Computed values

PBEsol predicts that Ni2AgGe (Fm-3m) has a volume of 12.7 Å³ per atom.

MACE-MPA-0 (machine-learned potential) predicts that CdTe has a volume of 36.8 Å³ per atom. In experiments on CdTe (F-43m), the volume is 34.01 Å³/atom (diffraction).

PET-MAD-S 1.6 (machine-learned potential) gives Li3Sb (Fm-3m) a volume of 17.5 Å³ per atom. In experiments on it, the volume is 17.75 Å³/atom (diffraction).

PET-OMat-S (machine-learned potential) predicts that CdZn2S2Se (I-4m2) has a volume of 23.2 Å³ per atom.

PET-MAD-S 1.6+D3(BJ) (machine-learned potential) gives cubic Ca3PCl3 (under biaxial strain of +1.5% in the (001) plane) a volume of 26.5 Å³ per atom. When unstrained Ca3PCl3 (Pm-3m) is measured, the volume is 26.22 Å³/atom (diffraction).

r²SCAN gives SrSn2Si2 (P-3m1) a volume of 27.0 Å³ per atom.

PET-OMAD-S (machine-learned potential) gives CaCd2As2 (P-3m1) a volume of 23.5 Å³ per atom. When it is measured, the volume is 23.99 Å³/atom (diffraction).

MACE-MPA-0 (machine-learned potential) predicts that layered LiRhO2 (R-3m) has a volume of 9.8 Å³ per atom.

PBE predicts that D022 VAl3 (I4/mmm) has a volume of 14.8 Å³ per atom.

SevenNet-l3i5 (machine-learned potential) gives Hf2Si (I4/mcm) a volume of 18.7 Å³ per atom.

PET-OMAD-S (machine-learned potential) gives rock-salt ScS (Fm-3m) (at 7.5 GPa) a volume of 16.0 Å³ per atom. Experiment gives ScS (Fm-3m) at ambient pressure a volume of 17.23 Å³/atom (diffraction).

SevenNet-0 (machine-learned potential) predicts that L12 TiPd3 (-1.6% [001] uniaxial strain) has a volume of 15.1 Å³ per atom. In experiments on unstrained TiPd3 (Pm-3m), the volume is 13.94 Å³/atom (diffraction).

PBEsol gives rock-salt KI (at 2 GPa) a volume of 38.2 Å³ per atom. In the lab, KI (Fm-3m) at ambient pressure shows a volume of 44.09 Å³/atom (diffraction).

PBE+D3(BJ) gives B2NP (Amm2) a volume of 10.5 Å³ per atom.

PET-OMAD-S (machine-learned potential) gives AlB2-type MgB2 a volume of 9.5 Å³ per atom. In experiments on it, the volume is 9.68 Å³/atom (diffraction).

PET-OMat-S (machine-learned potential) predicts that AlBNP (P3m1) (+0.5% [11-20] uniaxial strain) has a volume of 11.7 Å³ per atom.